DFT results

Ni6Nb2Ta5 (R-3m), (10-11)-oriented surface, film 4.2 angstroms in thickness by DFT-HSE06 => computed energy gap 0.00 eV
AlZnNO (Pca2_1) by DFT-PBEsol => ΔEf -1.56 eV/atom
iridium(III) sulfide (Ir2S3) (Pbcn), (010)-oriented surface, film 9.0 angstroms in thickness by DFT-r2SCAN => mean NN distance 2.295 Å, separation of the film's two opposite outermost atomic planes 8.461 Å, shortest nearest-neighbor distance 2.244 Å
GaCrSe3 (Cmc2_1), 2D slab, 2-layer by SOGGA => EA 4.89 eV
Zn3Cu3Pt2 (Pmmm), neutral vacant zinc site (VZn) (site 2 of 3), 32-atom supercell by TM => average DOS within approximately ±0.4 eV of the Fermi level 0.276 states/eV per atom
thallium molybdate (Tl2MoO4) (C2) by HISS => computed widest DOS gap near the Fermi level EF 4.702 eV, computed highest occupied to lowest unoccupied eigenvalue gap 4.702 eV
ScYRb2Se4 (P2/m), substitutional zirconium impurity at the scandium site (ZrSc), 1/4 substitution by DFT-r2SCAN => a 7.147 Å, cell length b 4.127 Å, lattice constant c 8.270 Å, mean dopant–neighbour distance over the 6 closest atoms 2.794 Å, atomic volume change ΔΩ/Ω0 0.068 %
K2NiF4-type distrontium ruthenate, (001)-oriented surface, film 19.0 angstroms in thickness by DFT-PBEsol => specific surface energy 0.75 J m⁻²
ScSbSe2Te, neutral Te vacancy (next to 3 Sb) in a sheet, 30-atom cell, from the pure elements by r2SCAN+rVV10 (remark: doubtful: it includes the strain energy of another functional's geometry) => E_f 1.65 eV
ZrYN2 (R-3m), substitutional hafnium impurity at the zirconium site (HfZr), 1/7 substitution by SevenNet-l3i5 (machine-learned potential) => energy of substitution -0.25 eV
A15 triniobium aluminide (Pm-3n), substitutional tungsten impurity at the aluminum site (WAl), 1/8 substitution by DFT-r2SCAN => a 5.186 Å, mean dopant–neighbour distance over the 12 closest atoms 2.897 Å, atomic volume change ΔΩ/Ω0 0.166 %
Ti2HfSi2 (P4/mbm), (100)-oriented surface, film 3.4 angstroms in thickness by PBEsol+DMFT => maximum long-time d-shell magnetic moment in the paramagnetic phase 0.347 Bohr magnetons, maximum short-time (τ = 0) d-shell moment 1.673 Bohr magnetons, m*/m_band 1.212
TaSr2RbO5 (Immm), (100)-oriented surface, film 8.0 angstroms in thickness by r2SCAN+rVV10 => specific surface energy 1.00 J m⁻²
MnTlCs2Cl6 (Fm-3m), (110)-oriented surface, film 7.5 angstroms in thickness by DFT-PBEsol => EA 5.21 eV
InTi3N (C2/m), (100)-oriented surface, film 17.7 angstroms in thickness by DFT-PBEsol => specific surface energy 1.76 J m⁻²
In5CoSc (P4/mmm), substitutional copper impurity at the cobalt site (CuCo), 1/4 substitution by PET-OMat-S (machine-learned potential) => energy of substitution 0.18 eV
NiDy2BaO5 (Immm), (100)-oriented surface, film 5.6 angstroms in thickness by PBEsol+DMFT => maximum long-time d-shell magnetic moment in the paramagnetic phase 1.869 Bohr magnetons, maximum short-time (τ = 0) d-shell moment 1.916 Bohr magnetons
Ag2Se2S (C2/m) by DFT-r2SCAN => mass density 5.729 g/cm^3, mean NN distance 2.400 Å, a 16.15 Å, cell length b 4.158 Å, lattice constant c 7.019 Å, angle β between the conventional lattice vectors a and c 93.33 °
GaGe2Bi, thin film exposing the (110) face, ca. 8 Å thick, outermost bismuth exchanged for antimony by DFT-PBEsol => E_vac − EF 4.45 eV
Y4FeGa12 (Im-3m) by DFT-r2SCAN => a 8.554 Å [measured: a = 8.565 Å]
CuAg4 (P4/nmm), (100)-oriented surface, film 4.3 angstroms in thickness by HSE12 (remark: doubtful: it includes the strain energy of another functional's geometry) => specific surface energy 0.98 J m⁻²
perovskite barium stannate, substitutional gadolinium impurity at the barium site (GdBa), x_Gd = 7.14% by DFT-PBEsol => a 4.128 Å, mean dopant–neighbour distance over the 12 closest atoms 2.817 Å, atomic volume change ΔΩ/Ω0 0.478 %
Rb2Na2Mg3CdBi4 (Fmm2) by DFT-PBEsol => ΔEf -0.40 eV/atom
Al3RhRu2 (P4/mmm) by WC (remark: doubtful: it includes the strain energy of another functional's geometry) => ΔEf -0.78 eV/atom
HgBeS2 (R3m), (11-20)-oriented surface, film 7.5 angstroms in thickness by DFT-PBEsol => specific surface energy 0.17 J m⁻²
IrMg2Ca (Cmcm) by MACE-MPA-0 (machine-learned potential) => isotropic shear modulus μ (Hill approximation) 30.39 GPa, polycrystalline Young's modulus (Hill) 75.88 GPa, Poisson's ratio νH in the Hill approximation 0.249, longitudinal acoustic velocity (polycrystalline average) 4.186 km/s, speed of sound (shear waves, polycrystal) 2.421 km/s, θD from the mean sound velocity 283.4 K
Ni9Pt2Mn, thin film exposing the (0001) face, ~12 Å thick ({111} of the parent cubic lattice), outermost Ni replaced by Co by DFT-HSE06 => computed energy gap 0.00 eV
PdNaKS2 (Cmc2_1), neutral native potassium interstitial (K_i), relative to the pure elements, supercell of 50 atoms by r2SCAN+D3(BJ) => E_f 0.61 eV
Cu3Al2Mo (C2) by DFT-HSE06 => computed energy gap 0.00 eV
Cu4NiCo3 (Amm2), neutral vacant cobalt site (VCo) (next to 4 Co, 6 Cu and 2 Ni), relative to the pure elements, supercell of 32 atoms by r2SCAN+rVV10 (remark: doubtful: it includes the strain energy of another functional's geometry) => E_f 1.33 eV
Au3Mg4Ge (P4/mmm) by TM (remark: doubtful) => average DOS within approximately ±0.4 eV of the Fermi level 0.278 states/eV per atom
Zn4Cd2S5Se (Pm), substitutional bismuth impurity at the cadmium site (BiCd) (next to 4 S), 1/4 substitution by DFT-r2SCAN => a 7.002 Å, cell length b 3.913 Å, lattice constant c 9.804 Å, mean dopant–neighbour distance over the 4 closest atoms 2.777 Å, atomic volume change ΔΩ/Ω0 2.370 %